PBEsol+DMFT predicts that AlPt₃CuTi [No. 38] has a largest local d moment surviving at long times in the paramagnet of 0.114 Bohr magnetons, a maximum short-time (τ = 0) d-shell moment of 1.542 Bohr magnetons and a quasiparticle mass enhancement of 1.056.

HSE06 predicts that α-NbO2 [I41/a] (-0.5% biaxial strain in the (001) plane) has a cell volume per atom of 11.6 A^3/atom. Experiment gives unstrained NbO2 (I41/a) a volume of 11.72 Å³/atom (diffraction).

mBEEF gives W₄Ta₃ [No. 139] (remark: doubtful: it includes the strain energy of another functional's geometry) an E_f of -0.10 eV/atom.

HSE06 predicts that CoV₁₁ [No. 71] (remark: doubtful: the average over energy may be far from the value at the Fermi level itself, and can even change the other way) has a density of states N(E) averaged over approximately EF ± 0.4 eV of 0.944 states/eV per atom.

r2SCAN-L predicts that TaNi6Ga [P4/mmm] has a density of states N(E) averaged over approximately EF ± 0.2 eV of 0.236 states/eV per atom.

EAM (force field) predicts that Al₃Co₂Cu [No. 139] (remark: without LO-TO splitting) has a highest optical phonon frequency at Γ of 331 cm-1.

r2SCAN gives MnBeO₂ [No. 122] (keeping the BeMgO₂ lattice) a C44 of 110.4 GPa, a highest spin magnetic moment among all atomic sites of 4.430 Bohr magnetons, a Hill-averaged Poisson ratio of 0.363, a vL (polycrystal) of 8.201 km/s, a speed of sound (shear waves, polycrystal) of 3.803 km/s and a Debye temperature from elastic constants of 612.3 K.

LDA predicts that TiRbBr₃ [No. 194] ((112̄0) biaxial strain, ε = -0.8%) has a magnetization M of 0.24 μB/atom.